At the PBEsol level, In2Pt4CdMgBa2 [No. 21] shows a longitudinal sound speed in the polycrystalline material of 3.308 km/s, a polycrystalline shear wave velocity of 1.479 km/s and a θ_D from the mean sound velocity of 174.5 K.
At the LDA level, AlScYAg [No. 216] shows a C44 of 46.40 GPa, a ν_VRH of 0.345, a longitudinal sound speed in the polycrystalline material of 4.780 km/s, a polycrystalline shear wave velocity of 2.323 km/s and a θ_D from the mean sound velocity of 282.9 K.
At the PBEsol level, Nb2SrSe6 [No. 12] shows a formation energy per atom of -0.82 eV per atom.
According to DD-RSH-CAM, AuRb2Cl [No. 166] has a calculated lowest direct band-gap energy E_dir of 4.550 eV.
According to r²SCAN, IrNaTe2 [No. 194] (+0.75% biaxial strain parallel to (0001)) has a mean atomic volume of 26.3 Å³ per atom.
At the evGW0@PBEsol level, MgZnGeSe2S2 [C2] shows a calculated energy gap of 3.11 eV.
According to HSE06, BaN2 [No. 139] (using the SrN2 cell parameters) has a calculated energy gap of 0.00 eV.
As measured, SrY2O4 (Pnma) has a band gap of 6.1 eV (vacuum-ultraviolet reflectance). According to HSE06, SrY2O4 [Cmcm] has a calculated energy gap of 4.70 eV.
Experiment gives Ta2C (P-3m1) a volume of 13.77 Å³/atom (293 K, diffraction). According to r²SCAN+SOC, Ta2C [Fd-3m] has a mean atomic volume of 13.9 Å³ per atom.
According to SCAN, Ti8CO [No. 225] has a mean atomic volume of 14.6 Å³ per atom.
At the revTPSS level, LiMgPtSn [F-43m] shows a density of states N(E) averaged over approximately E_F ± 0.2 eV of 0.266 states/eV per atom and an average Fermi velocity of 9.895 10⁵ m/s.
According to PBEsol, Cs3RbI4 [Cmmm] (on the lattice of Cs3RbBr4) (remark: without LO-TO splitting) has a maximum zone-center phonon frequency (no LO-TO splitting) of 107 cm^-1.
According to r²SCAN, CdMgSe2 [No. 115] (using the MgCdS2 cell parameters) has a mean clamped-ion dielectric constant of 5.201, a static refractive index n(0) averaged over directions of 2.281 and an optical anisotropy Δn (n_e − n_o) of -0.014.
According to PBEsol, MgKRbGeO4 [No. 82] has an average electron effective mass of 0.39 m_e.
According to GW (G₀W₀@r²SCAN), CuMgP [No. 216] has a calculated lowest direct band-gap energy E_dir of 1.197 eV.
According to PBEsol, GaCuPdBa [No. 160] (-3% biaxial strain parallel to (0001)) has a lowest zone-center optical phonon frequency (negative if imaginary) of 54.30 cm^-1.